Simulation summary

Au1 Ba4 Pt2 Zn1 (P-6m2, no. 187) by GGA-PBEsol → formation energy -0.55 eV/atom
Ge2 Hf1 O6 Zr1 (Pc, no. 7), 2 + 2 superlattice by GGA-PBEsol → formation energy -2.56 eV/atom
Ir4 Pd1 V1 (C2/m, no. 12) by OFR2 (remark: doubtful: it includes the strain energy of another functional's geometry) → formation energy -0.17 eV/atom
Ni4BC (P-3m1), 2 + 2 superlattice by r²SCAN → formation energy 0.10 eV/atom
IrSn4 (Ccce) by PET-OMat-S (machine-learned potential) → formation energy -0.19 eV/atom
Au2InSn (P-6m2), 1 + 1 superlattice by r2SCAN+D3(BJ)-ATM → formation energy -0.22 eV/atom
Eu1 Ge1 Zn1 (P63/mmc, no. 194) by r²SCAN → formation energy -0.69 eV/atom
C1 Co1 Ir2 Mg1 (P4/mmm, no. 123) by GGA-PBEsol → formation energy -0.06 eV/atom
Ca1 Ge4 Ni2 Sn2 Sr1 (Amm2, no. 38), 1 + 1 superlattice by PET-OMat-S (machine-learned potential) → formation energy -0.40 eV/atom
BaPdAgBiSb (Pma2), 2 + 2 superlattice by GGA-PBEsol → formation energy -0.64 eV/atom
Al1 Cd2 Hf1 Pd4 (P4/nmm, no. 129), 2 + 2 superlattice by r²SCAN → formation energy -0.62 eV/atom
Ge2 Mn2 Mo2 Ta1 V1 (P-4m2, no. 115), 1 + 1 superlattice by PET-OMat-S (machine-learned potential) → formation energy -0.06 eV/atom
Co1 La1 (P63/mmc, no. 194) by WC (remark: doubtful: it includes the strain energy of another functional's geometry) → formation energy 0.04 eV/atom
Ag1 Ba1 Sb1 (P63/mmc, no. 194) by GGA-PBEsol → formation energy -0.80 eV/atom
Al1 Mg1 Pt1 (P63/mmc, no. 194) by LDA (remark: doubtful: it includes the strain energy of another functional's geometry) → formation energy -0.82 eV/atom
Co3 Ta1 (I4/mmm, no. 139) by r²SCAN (remark: doubtful: it includes the strain energy of another functional's geometry) → formation energy -0.01 eV/atom
Co1 Ir1 W2 (Pmma, no. 51), 1 + 1 superlattice by LDA (remark: doubtful: it includes the strain energy of another functional's geometry) → formation energy -0.13 eV/atom
BaSrCoGe (Pm), 2 + 2 superlattice by vdW-DF2 (remark: doubtful: it includes the strain energy of another functional's geometry) → formation energy -0.23 eV/atom
AlB2-type CrB2 (P6/mmm) by HSE (remark: doubtful: it includes the strain energy of another functional's geometry) → formation energy -0.23 eV/atom [lab value: formation enthalpy = -119 kJ/mol (at 298 K, by solute-solvent drop calorimetry)]
Au3 Ga1 Se2 Te2 (Fmm2, no. 42), 1 + 1 superlattice by OFR2 (remark: doubtful: it includes the strain energy of another functional's geometry) → formation energy -0.10 eV/atom
Hg2ZnCdS4 (Pm), 2 + 2 superlattice by r²SCAN → formation energy -0.52 eV/atom
scheelite-type CaMoO4 (I41/a, no. 88) by GGA-PBEsol → formation energy -2.63 eV/atom [lab value: formation enthalpy = -369.5 kcal/mol, or -2.671 eV/atom (298 K)]
KInO2 (P63/mmc) by RPA@r2SCAN → formation energy -1.85 eV/atom
Co2 Cu1 Pd1 Pt1 Si1 (P-4m2, no. 115), 4 + 4 superlattice by r²SCAN (remark: doubtful: it includes the strain energy of another functional's geometry) → formation energy 0.02 eV/atom